Computed values

| Formula | Symmetry | Case | Method | Remark | Result | experimental value |
|---|---|---|---|---|---|---|
| InGaSeTe | R3m | sheet, 2 layers | rev-vdW-DF2 | doubtful: the cell isn't fully relaxed | CBM depth below vacuum 4.26 eV | - |
| Tl2SnCl6 | Fm-3m | - | WC | - | volume 26.6 Å³/atom | volume 27.53 Å³/atom (diffraction) |
| WMoGe2Si2 | P4mm | Nb substituting for W, 1 in 4 | GGA-PBEsol | - | DOS near EF (about ±0.4 eV) 0.239 states/eV per atom | - |
| tetragonal zirconium oxysulfide | - | O_i^0, relative to the pure elements, supercell of 24 atoms | r²SCAN | - | defect formation energy -0.22 eV | - |